First-principles data

Q: What does rev-vdW-DF2 give for a nanosheet of kermesite (Sb₂OS₂) (thickness 1 layer)?
A: The heat of formation is -0.64 eV per atom.

Q: What does HSE give for Ti₅Ge₂Si (Fmmm)?
A: The near-Fermi-level density of states (DOS, window half-width ≈ 0.4 eV) is 0.756 states/eV per atom.

Task: estimate the PET-OMat-S (machine-learned potential) result for a V_Ga⁰ center (site 1 of 4) in GeGa₄Se₇ (Pc) (48-atom supercell, referenced to the pure elements).
Answer: formation energy 2.62 eV

Task: estimate the r2SCAN+D3(BJ) result for a La_Ta center (site 2 of 2) in 1T'-TaTe₂ (11.1% La-doped) (remark: doubtful: the cells may differ in a second way, such as a distortion that only some of them made, so their differences needn't come from the stated change).
Answer: lattice parameter a 15.02 angstrom, lattice constant b 3.763 angstrom, lattice parameter c 9.419 angstrom and volume change per atom 5.226 %

Task: estimate the HSE result for an Au_Sn⁰ center (site 1 of 3) in AuSn₄Sb₃ (Pmn2₁) (32-atom supercell).
Answer: near-Fermi-level density of states (DOS, window half-width ≈ 0.4 eV) 0.155 states/eV per atom

Task: estimate the r2SCAN+rVV10 result for a Sb_Si center in langasite-type Ba₃Ga₃Si₂NbO₁₄ (1/4 substitution).
Answer: total magnetization of the cell 1 Bohr magnetons and maximum site-projected spin moment 0.269 Bohr magnetons

Q: What does HSE give for Ba₄Zn₂N₂AsP (Pm)?
A: The average volume per atom is 25.6 Å³/atom.

Q: What does HSE give for a V_Al⁰ center (site 6 of 6) in Al₆P₂As₃Sb (Pmm2) (24-atom supercell) (remark: doubtful: the moment doesn't fit the electron count, so bands are partly filled on this k-mesh)?
A: The calculated HOMO-LUMO gap is 0.000 eV, the total magnetization of the cell is 0.750 Bohr magnetons and the maximum site-projected spin moment is 0.098 Bohr magnetons.

Q: What does HSE give for a neutral Cu vacancy in Cu2MnZrS4 (Fmm2) (32-atom cell) (remark: doubtful: the run may have ended in a false, metastable or unconverged electronic or spin state)?
A: The calculated widest DOS gap near the Fermi level EF is 2.292 eV and the total magnetization of the cell is 0.000 Bohr magnetons.

Task: estimate the r²SCAN result for vanadium incorporated on the Mo sublattice in MoCoGa (F4̄3m) (1/8 substitution).
Answer: lattice parameter a 5.572 angstrom, mean distance between the dopant and its 4 nearest neighbours 2.415 angstrom and volume change per atom -0.526 %

Task: estimate the GGA-PBEsol result for Mn substituting for Co (site 1 of 2) in Sr2Co2O5 (Cm) (1 in 8).
Answer: lattice parameter a 7.641 angstrom, lattice constant b 15.46 angstrom, lattice parameter c 5.384 angstrom, mean distance between the dopant and its 4 nearest neighbours 1.885 angstrom and volume change per atom -0.442 %

Task: estimate the GGA-PBEsol result for CdCu₂O₃ (Pmmn).
Answer: heat of formation -0.75 eV per atom

Task: estimate the r²SCAN result for Cu2Sb-type MnAlGe.
Answer: near-Fermi-level density of states (DOS, window half-width ≈ 0.4 eV) 0.344 states/eV per atom, spin polarization P close to the Fermi level 32.52 % and maximum site-projected spin moment 2.604 Bohr magnetons
When MnAlGe (P4/nmm) is measured, the ordered moment is 1.4 μB (powder, for Mn, neutron diffraction).

Q: What does r2SCAN+SOC give for a neutral Sn vacancy (site 1 of 2) in Sn2Si6C7Ge (R3m) (48-atom cell, from the pure elements) (remark: doubtful: it includes the strain energy of another functional's geometry)?
A: The formation energy is 4.22 eV.

Task: estimate the r²SCAN result for a neutral Rb interstitial in RbAgSiF6 (P312) (27-atom cell).
Answer: greatest distance moved by any host atom 1.161 angstrom

Q: What does r2SCAN+D4 give for a (100)-oriented surface of ordered CdSe₀.₄Te₀.₆ (Imm2) (film 9.0 angstroms in thickness)?
A: The electron affinity is 3.91 eV.